DFT results

niobium vanadium oxide (Nb3VO8) (C222)
functional: r2SCAN
magnetic moment: 0.06 μB/atom

Al4NPAs2 (P-42m), on the lattice of Ga4NPAs2
functional: WC
remark: doubtful
density of states N(E) averaged over approximately EF ± 0.2 eV: 0.033 states/eV per atom

hexagonal Ni2In (P63/mmc)
functional: r2SCAN
remark: doubtful
density of states N(E) averaged over approximately EF ± 0.2 eV: 0.592 states/eV per atom

copper tin antimonide (Cu12Sn3Sb) (Pmm2), -0.75% biaxial strain in the (001) plane
functional: PBE
remark: doubtful
E(ε) − E(0): 0.833 meV atom⁻¹

ScB2AlN4 (P-42m)
functional: PBE
D_calc: 3.448 g/cm3
mean nearest-neighbour distance: 1.744 Å
lattice parameter a: 4.063 Å
lattice constant c: 4.363 Å
average of the 4 shortest interatomic distances from the B site: 1.675 Å

HfSiC2 (P63mc)
functional: PBE
lowest zone-centre optic mode frequency (negative when imaginary): 18.70 cm-1

intermetallic PtIn2 (Fm-3m)
functional: PBE
density of states N(E) averaged over approximately EF ± 0.2 eV: 0.397 states/eV per atom
average band velocity magnitude at EF: 10.94 10⁵ m/s
isotropically averaged Drude plasma energy: 7.550 eV
orientation-averaged ρλ product: 9.770 10⁻¹⁶ Ω m²

barium hafnium zirconium sulfide (Ba4Hf3ZrS12) (P-1), -3% uniaxial strain along [001]
functional: r2SCAN
maximum distance from Ba to its first-shell neighbors: 3.469 Å
average transverse strain: 0.797 %

niobium tantalum silicide (NbTaSi) (Ima2)
functional: optB88-vdW
density of states N(E) averaged over approximately EF ± 0.2 eV: 0.644 states/eV per atom

gallium aluminum nitride (Ga2AlN3) (Cm), -3% biaxial strain in the (100) plane
functional: HSE06@PBE
theoretical band gap: 3.83 eV
experiment: Ga2AlN3 (alloy, P63mc): band gap 4.09 eV (film, photoluminescence peak)

ordered Si2.5Ge0.5N4 (Cc)
functional: LDA
ΔHf: -1.32 eV/atom

indium tungsten oxide (In6WO12) (R-3), +1% uniaxial strain along [11-20]
functional: CHGNet 0.3.0 (machine-learned potential)
E(ε) − E(0): 0.377 meV atom⁻¹
uniaxial stress (tension positive): 0.952 GPa

intermetallic NiFe (P-6m2), +4.5% shear strain between [1-100] and [0001]
functional: PET-OMat-S (machine-learned potential)
E(ε) − E(0): 4.609 meV atom⁻¹
shear stress τ: 2.856 GPa

Mg2ZrTiO6 (P4/mmm)
functional: PBEsol
electron band mass: 0.28 m0

GaInPSb (Pmm2), +2% biaxial strain in the (001) plane
functional: PET-OMAD-S (machine-learned potential)
lowest zone-centre optic mode frequency (negative when imaginary): 57.03 cm-1

intermetallic PdAu (R-3m)
functional: SCAN
density of states N(E) averaged over approximately EF ± 0.2 eV: 0.604 states/eV per atom
average band velocity magnitude at EF: 5.405 10⁵ m/s

P, freestanding sheet
functional: PET-OMat-S (machine-learned potential)
remark: without LO-TO splitting
highest phonon wavenumber at q = 0 (without LO–TO splitting): 515 cm-1

Ge2MoCrTe6, freestanding sheet, +0.5% uniaxial strain in its plane, at right angles to a shortest lattice vector
functional: PBE
electron affinity (EA): 4.80 eV

CuAl2-type CuIn2
functional: SevenNet-0 (machine-learned potential)
ΔHf: 0.00 eV/atom

Bi2ScIn3Sb2Te12, freestanding sheet, +3% biaxial strain in its plane
functional: PBE
mean nearest-neighbour distance: 2.971 Å
thickness t measured between outermost atomic centres: 7.069 Å
shortest center-to-vertex distance in the In coordination polyhedron: 2.899 Å
maximum distance from In to its first-shell neighbors: 3.515 Å

zirconium tungsten oxide (ZrWO5) (P1)
functional: PBEsol
remark: doubtful: it includes the strain energy of another functional's geometry
energy difference ΔE with respect to the Amm2 ordered configuration: -29.22 meV atom⁻¹

Si8C7Ge (Pm), +1% biaxial strain in the (100) plane
functional: PBEsol
density of states N(E) averaged over approximately EF ± 0.4 eV: 0.079 states/eV per atom
E(ε) − E(0): 2.382 meV atom⁻¹
average of the two in-plane principal stresses (tension taken as positive): 3.790 GPa

Pb2AlNbO6 (P4/mmm), +3.6% biaxial strain in the (110) plane, other dimensions held
functional: PBEsol
E(ε) − E(0): 36.98 meV atom⁻¹
average of the two in-plane principal stresses (tension taken as positive): 12.89 GPa

bcc Nb
functional: LDA
density of states N(E) averaged over approximately EF ± 0.2 eV: 1.439 states/eV per atom
average band velocity magnitude at EF: 5.883 10⁵ m/s
Voigt–Reuss–Hill shear modulus: 30.00 GPa
Hill Young's modulus EH: 85.65 GPa
C11: 283.8 GPa
C12: 152.5 GPa
experiment: shear modulus 37.5 GPa (bcc), Young's modulus 110 GPa (bcc, 294 K), C11 246 GPa (cubic, single crystal, 298 K), C12 134 GPa (single crystal, 300 K)

Hg3S2Se (P3m1)
functional: PW91
ΔHf: -0.16 eV/atom

ordered Cs0.5Na0.5Cl (R-3m), +3% biaxial strain in the (0001) plane
functional: PET-OMAD-S (machine-learned potential)
cell volume per atom: 31.3 Å³ per atom

Sr2SnHfO6 (P4/mmm)
functional: TPSS
theoretical band gap: 2.57 eV

NbMoS2Se2 (P-6m2)
functional: rev-vdW-DF2
ΔHf: -0.95 eV/atom

Mg4HfSiO8 (C2/m), at 8 GPa
functional: MACE-MPA-0 (machine-learned potential)
cell volume per atom: 10.5 Å³ per atom

CdCl2-type NiCl2 (R-3m)
functional: vdW-DF-C09
cell volume per atom: 18.7 Å³ per atom
experiment: volume 20.31 Å³/atom (diffraction)

GaAl5N3As3 (P3m1), on the lattice of GaAl5N3P3
functional: PBEsol
bulk elastic modulus: 129 GPa

ordered W0.5Mo0.5S2, freestanding sheet, +1.5% uniaxial strain in its plane, at right angles to a shortest lattice vector, other dimensions held
functional: CHGNet 0.3.0 (machine-learned potential)
E(ε) − E(0): 1.274 meV atom⁻¹
2D uniaxial stress σ (positive in tension): 0.816 N/m